crystal & space group & case & functional & remark & result & lab value \\
\hline
WMoSe3Te & P3m1 & neutral Mo vacancy (next to 3 Se and 3 Te), 36-atom cell & PBE+D3(BJ) & - & calculated electronic gap between occupied and empty levels 0.000 eV & - \\
gamma-gallium monoselenide & #160 & - & PBE+D3(BJ) & - & mean atomic volume 24.5 Å^3/atom & GaSe (P63/mmc): volume 24.24 Å³/atom (diffraction) \\
inverse spinel magnesium orthostannate & #74 & Al incorporated on the Mg sublattice (AlMg) (4-fold site), site fraction 1/8 & PBE & - & cell length a 6.131 Å; lattice parameter b 6.278 Å; lattice parameter c 8.682 Å; mean dopant–neighbour distance over the 4 closest atoms 1.849 Å; ΔV/V (per-atom volumes) -0.011 % & - \\
WGeSi & I4mm & - & WC & - & electronic DOS in a window of about ±0.2 eV centered on the Fermi energy 0.176 states/eV per atom; mean magnitude of the group velocity on the Fermi surface 4.810 10⁵ m/s & - \\
Al2PAs & R3m & (11-20) surface, 9.9 Å film & PBEsol+D3(BJ) & doubtful: it includes the strain energy of another functional's geometry & γ_surf 1.15 J/m² & - \\
CdI2-type platinum(IV) selenide & - & nanosheet, 5 layers thick & PBE+D3(BJ) & - & cleavage energy 0.73 J/m² & - \\
Al₄In & #139 & - & PBE & doubtful: the k-mesh, or the interpolation on it, may be too coarse & electronic DOS in a window of about ±0.4 eV centered on the Fermi energy 0.442 states/eV per atom & - \\
Rh₄ZnMgO₈ & #216 & - & PBE+U & - & conduction-band effective mass 0.57 m_0 & - \\
FeB-type TiSi & Pnma & (001) surface, 7.4 Å film & rev-vdW-DF2 & - & electronic DOS in a window of about ±0.2 eV centered on the Fermi energy 1.084 states/eV per atom & - \\
Hf2ZrS6 & R-3 & - & PBE+D3(BJ) & - & mean atomic volume 21.7 Å^3/atom & - \\
BiSbSe₂Te & - & neutral Se vacancy (VSe) (next to 2 Bi and 1 Sb) in a sheet, calculated in a cell of 20 atoms & PBEsol & - & E_vac − E_VBM 5.05 eV & - \\
fcc copper & - & Zn substitutional (ZnCu), site fraction 1/27 & r2SCAN & - & cell length a 3.586 Å; mean dopant–neighbour distance over the 12 closest atoms 2.547 Å; ΔV/V (per-atom volumes) 0.645 % & - \\
In₂SeS & #164 & - & LDA & - & calculated electronic band gap 0.33 eV & - \\
TiSiC₂ & #186 & (101̄0) surface plane, 11.1 Å thick film & PBE & - & electron affinity 2.97 eV & - \\
Al₂InSrAs & #156 & Pb incorporated on the As sublattice (PbAs), site fraction 1/6 & rev-vdW-DF2 & - & electronic DOS in a window of about ±0.4 eV centered on the Fermi energy 0.348 states/eV per atom & - \\
Nb₄VTaN₆ & #189 & - & SCAN & - & electronic DOS in a window of about ±0.4 eV centered on the Fermi energy 0.107 states/eV per atom & - \\
TaZrC₂ & #123 & (110) surface plane, 4.6 Å thick film & r2SCAN & doubtful: it includes the strain energy of another functional's geometry & γ_surf 1.75 J/m² & - \\
NaCl-type potassium iodide & - & (001) surface plane, 14.0 Å thick film & HSE06@PBE & - & electron affinity 1.44 eV & KI (Fm-3m): electron affinity 1.2 eV \\
MgZnO2 & R-3m & (11-20) surface, 6.1 Å film & PBE & - & mean nearest-neighbor separation 2.010 Å; z_max − z_min of the slab's atomic positions 4.547 Å; separation of the closest pair of atoms 1.986 Å & - \\
Zn₃MgO₄ & #156 & Cl incorporated on the O sublattice (ClO) (site 4 of 4), site fraction 1/16 & PBEsol & - & ΔE_sub 2.60 eV & - \\
HgCdS₂ & #160 & - & PBE & - & mean atomic volume 26.5 Å^3/atom & - \\
Pb₃NiP₄ & #121 & (100) surface plane, 11.9 Å thick film & PBE & - & vacuum work function 4.24 eV & - \\
Ta₂Sc₅LuO₁₄ & #5 & - & PBE & doubtful: it includes the strain energy of another functional's geometry & formation energy referenced to the C2221 phases of Lu₃TaO₇ and Sc₃TaO₇ -12.41 meV/atom & - \\
cubic trisodium bismuthide & - & (110) surface plane, 13.4 Å thick film & LDA & - & vacuum work function 3.16 eV & - \\
indium metal & #229 & (001) surface plane, 11.5 Å thick film & revPBE & doubtful: it includes the strain energy of another functional's geometry & γ_surf 0.31 J/m² & In (I4/mmm): mean surface energy 0.63 J/m² (generally measured just below the melting point) \\
manganese aluminium boride MAB phase & - & - & PBEsol & - & cell length a 2.872 Å; lattice parameter b 11.00 Å; lattice parameter c 2.797 Å & a = 2.92, b = 11.08, c = 2.89 Å (diffraction, on the paper's own axes) \\
PdCoFe₂ & #123 & - & PBE & - & elastic stiffness c11 265.6 GPa; elastic stiffness c12 86.21 GPa; elastic stiffness c13 145.4 GPa; elastic stiffness c33 231.9 GPa; elastic stiffness c44 92.04 GPa & - \\
NiPS3 & C2/m & - & PBE+D3(BJ) & not the ground state; doubtful: the smearing may have much effect on the result & net spin moment 0.39 μB per atom & - \\
Sb₃GaSe₄Te₂ & #8 & nanosheet, 1 layer thick & rev-vdW-DF2 & - & E_f -0.17 eV/atom & - \\
BeGeAs₂ & #160 & (112̄0) surface plane, 9.7 Å thick film & optB88-vdW & doubtful: it includes the strain energy of another functional's geometry & γ_surf 0.88 J/m² & - \\
MoWC₂ & #164 & In incorporated on the Mo sublattice (InMo), 11.1% In substitution & r2SCAN & - & electronic DOS in a window of about ±0.4 eV centered on the Fermi energy 0.314 states/eV per atom & - \\
Bi₄S₄I₃Cl & #6 & - & r²SCAN+D3(BJ) & - & D_calc 6.388 g/cm³; mean nearest-neighbor separation 2.773 Å; cell length a 8.506 Å; lattice parameter b 4.128 Å; lattice parameter c 10.22 Å; angle between the a and c axes of the conventional cell 90.99 deg & - \\